DFT results

According to r2SCAN+D3(BJ), a 2D sheet of cadmium bromide (CdBr<sub>2</sub>) (double layer, interlayer rotation 180°, Br over a subsurface Br site) has a lattice parameter a of 3.988 Å, an average nearest-neighbor distance ⟨d<sub>NN</sub>⟩ of 2.785 Å, a vertical height h between the lowest and highest atoms of 9.461 Å and a center-to-center interlayer distance of 6.324 Å.
At the GGA-PBEsol level, rutile TiO2 in P42/mnm shows a lattice parameter a of 4.594 Å, a unit-cell parameter c of 2.943 Å, a density ρ of 4.270 g/cm³, an average nearest-neighbor distance ⟨d<sub>NN</sub>⟩ of 1.944 Å and an avg. distance from Ti to its 6 NNs of 1.955 Å. When TiO2 (P42/mnm) is measured, a = 4.59, c = 2.96 Å (powder, X-ray diffraction) and the density is 4.2 g/cm³ (rutile, specific gravity).
According to PBE+D3(BJ), a 2D sheet of tin disulfide (SnS<sub>2</sub>) (untwisted bilayer, S over a subsurface S site of the other layer) has a lattice parameter a of 3.665 Å, an average nearest-neighbor distance ⟨d<sub>NN</sub>⟩ of 2.583 Å, a vertical height h between the lowest and highest atoms of 8.784 Å and a center-to-center interlayer distance of 5.819 Å.
According to GGA-PBE, FeCoPtNi in R3m has a lattice parameter a of 2.641 Å, a unit-cell parameter c of 25.16 Å, a density ρ of 12.08 g/cm³, an average nearest-neighbor distance ⟨d<sub>NN</sub>⟩ of 2.524 Å and an avg. distance from Pt to its 12 NNs of 2.667 Å.
According to GGA-PBE, ordered PdGe<sub>0.5</sub>Si<sub>0.5</sub> in Pmn2<sub>1</sub> has a lattice parameter a of 3.463 Å, a lattice parameter b of 5.823 Å, a unit-cell parameter c of 6.274 Å, a density ρ of 8.232 g/cm³, an average nearest-neighbor distance ⟨d<sub>NN</sub>⟩ of 2.496 Å and an avg. distance from Pd to its 10 NNs of 2.733 Å.
At the GGA-PBE level, ordered Ga<sub>0.5</sub>Al<sub>0.5</sub>Sb in P-4m2 shows a lattice parameter a of 4.407 Å, a unit-cell parameter c of 6.206 Å, a density ρ of 4.688 g/cm³, an average nearest-neighbor distance ⟨d<sub>NN</sub>⟩ of 2.695 Å and an avg. distance from Al to its 4 NNs of 2.695 Å.
According to r2SCAN+D3(BJ), a 2D sheet of cobalt dioxide (CoO<sub>2</sub>) (bilayer, 0° twist, O atop O) has a lattice parameter a of 2.778 Å, an average nearest-neighbor distance ⟨d<sub>NN</sub>⟩ of 1.856 Å, a vertical height h between the lowest and highest atoms of 6.573 Å and a center-to-center interlayer distance of 4.703 Å.
According to PBE+D3(BJ), a sheet of HfSeTe (two layers, parallel, Te over Hf) has a lattice parameter a of 3.806 Å, an average nearest-neighbor distance ⟨d<sub>NN</sub>⟩ of 2.738 Å, a vertical height h between the lowest and highest atoms of 9.940 Å and a center-to-center interlayer distance of 6.561 Å.
At the PBE+D3(BJ) level, a 2D sheet of gallium telluride (GaTe) (bilayer, parallel stacking, Te above a hollow site) shows a lattice parameter a of 4.078 Å, an average nearest-neighbor distance ⟨d<sub>NN</sub>⟩ of 2.561 Å, a vertical height h between the lowest and highest atoms of 13.29 Å and a center-to-center interlayer distance of 8.285 Å.
At the PBE+D3(BJ) level, a 2D sheet of tantalum disulfide (TaS<sub>2</sub>) (180°-twisted bilayer, S-on-Ta stacking) shows a lattice parameter a of 3.306 Å, an average nearest-neighbor distance ⟨d<sub>NN</sub>⟩ of 2.469 Å, a vertical height h between the lowest and highest atoms of 9.167 Å and a center-to-center interlayer distance of 6.029 Å.
At the r²SCAN level, indium (In) in P6<sub>3</sub>/mmc shows a lattice parameter a of 3.334 Å, a unit-cell parameter c of 10.96 Å, a density ρ of 7.226 g/cm³, an average nearest-neighbor distance ⟨d<sub>NN</sub>⟩ of 3.334 Å and an avg. distance from In to its 12 NNs of 3.342 Å. When In (distorted fcc, I4/mmm) is measured, the density is 7.3 g/cm³.
At the rev-vdW-DF2 level, a 2D sheet of WSeTe (2L, θ = 180°, Te-over-hollow registry) shows a lattice parameter a of 3.419 Å, an average nearest-neighbor distance ⟨d<sub>NN</sub>⟩ of 2.615 Å, a vertical height h between the lowest and highest atoms of 10.45 Å and a center-to-center interlayer distance of 6.941 Å.
At the r2SCAN+D3(BJ) level, ordered MoS<sub>0.5</sub>SeTe<sub>0.5</sub> in Pm shows a lattice parameter a of 5.746 Å, a lattice parameter b of 3.324 Å, a unit-cell parameter c of 13.19 Å, a density ρ of 6.717 g/cm³, an average nearest-neighbor distance ⟨d<sub>NN</sub>⟩ of 2.519 Å and an angle between the a and c axes of the conventional cell of 90.01 °.
According to PBE+D3(BJ), a 2D sheet of indium monosulfide (InS) (bilayer, 0° twist, S atop S) has a lattice parameter a of 3.857 Å, an average nearest-neighbor distance ⟨d<sub>NN</sub>⟩ of 2.529 Å, a vertical height h between the lowest and highest atoms of 13.99 Å and a center-to-center interlayer distance of 8.797 Å.
According to r²SCAN, WMoCSi in P3m1 has a lattice parameter a of 2.987 Å, a unit-cell parameter c of 6.499 Å, a density ρ of 10.58 g/cm³, an average nearest-neighbor distance ⟨d<sub>NN</sub>⟩ of 2.290 Å and an avg. distance from W to its 3 NNs of 2.211 Å.
According to r2SCAN+D3(BJ), a 2D sheet of ordered In<sub>0.5</sub>Ga<sub>0.5</sub>S (2L, θ = 180°, S-over-hollow registry) has a lattice parameter a of 3.713 Å, an average nearest-neighbor distance ⟨d<sub>NN</sub>⟩ of 2.429 Å, a vertical height h between the lowest and highest atoms of 12.87 Å and a center-to-center interlayer distance of 7.973 Å.